Calculated properties

## LiNbO3-type lithium metatantalate
GLLB-SC results
theoretical band-gap energy: 6.37 eV
measured: band gap 4.7 eV

## Rb2KAsCl6 (space group Fm-3m)
r2SCAN results
crystal density: 2.604 g/cm^3
average nearest-neighbor distance ⟨d_NN⟩: 2.800 Å
a-axis lattice constant: 10.83 Å
mean nearest-neighbour distance of Cl: 2.486 Å

## boron nitride (BN) (space group P-6m2), isolated sheet, 1L nanosheet
PBE0@PBE results
ionization potential (IP): 7.00 eV

## Ba2O6TiZr (space group P4/mmm)
MACE-MPA-0 (machine-learned potential) results
elastic stiffness c44: 90.65 GPa
Poisson's ratio (Hill): 0.254
longitudinal wave velocity of the polycrystalline aggregate: 6.825 km/s
transverse elastic wave velocity in the polycrystal: 3.920 km/s
elastic Debye temperature θ_D: 534.7 K

## Ag2CuSn (space group P2_1/m), (010) surface plane, 4.6 Å thick
PBE results
remark: doubtful: it includes the strain energy of another functional's geometry
γ_surf: 0.75 J/m^2

## NiPt (space group C2/m), (100) surface plane, 8.7 Å thick
PBEsol results
theoretical band-gap energy: 0.00 eV
measured: bulk Pt0.5Ni0.5 (alloy, disordered fcc, Fm-3m): band gap 0 eV (a metal, no gap)

## NbSTe3W, isolated sheet
PBE results
remark: doubtful
vacuum work function: 4.65 eV

## Ge2PdPt3Si2 (space group Pm)
PBE results
remark: doubtful: it includes the strain energy of another functional's geometry
ΔH_f: -0.50 eV per atom

## cubic SrF2 (space group Fm-3m), Na substituting for Sr, 1 in 8
SevenNet-l3i5 (machine-learned potential) results
substitutional energy: 6.80 eV

## AuGaO2 (space group P6_3/mmc), point defect Zn_Ga, 25% Zn doping
PBE results
a-axis lattice constant: 3.060 Å
cell parameter along the c axis: 12.40 Å
doped-site bond distance d_avg, averaged over the 6 nearest neighbours: 2.075 Å
change in average atomic volume: 0.179 %

## Al3Ru2 (space group I4/mmm), (001) surface plane, 7.1 Å thick
PBEsol results
γ_surf: 1.50 J/m^2

## zinc-blende ZnS (space group F-43m)
PBEsol results
V/N: 19.2 A^3/atom
measured: volume 19.78 Å³/atom (diffraction)

## HgMgTe2 (space group R3m), (11-20) surface plane, 4.6 Å thick
HSE06@PBE results
theoretical band-gap energy: 2.64 eV

## CoNbPb (space group F-43m), (110) surface plane, 6.3 Å thick
LDA results
vacuum work function: 4.55 eV

## tin(IV) oxide (SnO2) (space group P6_3mc)
GLLB-SC results
electron band mass: 0.33 m0
measured: SnO2 (P42/mnm): electron mass 0.3 m_e (density-of-states)

## GeSiO4 (space group C2221), P substituting for O (site 1 of 2), 1 in 16
LDA results
theoretical energy of the lowest unoccupied state relative to the highest occupied state: 0.716 eV

## Ni2B (space group I4/mcm)
PBE results
remark: doubtful: it includes the strain energy of another functional's geometry
ΔH_f: -0.27 eV per atom
measured: formation enthalpy -63.8 kJ/mol (tetragonal, 298 K)

## anti-NiAs-type niobium(III) nitride, (10-10) surface plane, 10.3 Å thick
PBE results
mean density of states in a window of roughly ±0.2 eV centred on E_F: 0.503 states/eV per atom

## AlGaIn2Sb4 (space group Cm), (010) surface plane, 9.1 Å thick
r²SCAN+D3(BJ) results
remark: doubtful: it includes the strain energy of another functional's geometry
γ_surf: 0.60 J/m^2

## CuAu-ordered AsGa2P (space group P-4m2)
MACE-MPA-0 (machine-learned potential) results
compression modulus: 76 GPa

## Ni3Cu3Sb2 (space group P-4m2), Bi substituting for Sb (next to 8 Cu and 4 Ni), 1 in 8
PBEsol results
substitutional energy: 1.01 eV

## thortveitite-type indium pyrosilicate, (110) surface plane, 10.5 Å thick
PBE results
ionization potential (IP): 7.24 eV

## Cr2SbBr2I (space group Pmm2), sheet, 1 layer
r2SCAN results
remark: doubtful
vacuum work function: 5.52 eV

## TiAl (space group C2/m)
EAM (force field) results
remark: doubtful: it relaxed to a cell whose proportions differ from the given one's by over 8%
V/N: 17.6 A^3/atom

## CdZn3S4 (space group P3m1), neutral S interstitial, 32-atom cell, from the pure elements
PBE results
remark: doubtful: it includes the strain energy of another functional's geometry
energy of formation: 2.35 eV

## WMo3S3Se5 (space group P3m1), Cl substituting for S (site 3 of 3), 1 in 9
r²SCAN+D3(BJ) results
substitutional energy: 1.17 eV

## SrLaCuO4 (space group I4mm), neutral La vacancy, 35-atom cell
PBEsol results
mean density of states in a window of roughly ±0.4 eV centred on E_F: 0.306 states/eV per atom

## Heusler GeLiPd2 (space group Fm-3m), neutral point defect V_Ge, simulation box of 32 atoms
r2SCAN results
mean outward relaxation of the nearest neighbours around the defect: 0.017 Å
maximum host-atom displacement: 0.036 Å

## rock-salt lead monotelluride (space group Fm-3m), (110) surface plane, 13.6 Å thick
revPBE results
E_vac − E_CBM: 3.87 eV
measured: PbTe (Fm-3m): electron affinity 4.6 eV (photoemission)

## WC-type MoN (space group P-6m2), (11-20) surface, 4.3 Å film
r2SCAN results
mean density of states in a window of roughly ±0.2 eV centred on E_F: 0.757 states/eV per atom

## Cl12Cs3KLa2Li2 (space group P-4m2)
PBE results
crystal density: 3.051 g/cm^3
average nearest-neighbor distance ⟨d_NN⟩: 2.867 Å
a-axis lattice constant: 7.632 Å
cell parameter along the c axis: 10.79 Å
average distance from Cs to its 12 nearest neighbors: 3.826 Å
average distance from K to its 12 nearest neighbors: 3.787 Å

## Mo4S2Se3Te3 (space group Pm)
rev-vdW-DF2 results
a-axis lattice constant: 5.977 Å
b: 3.333 Å
cell parameter along the c axis: 13.15 Å
crystal density: 6.774 g/cm^3
average nearest-neighbor distance ⟨d_NN⟩: 2.570 Å
β (conventional cell): 92.20 degrees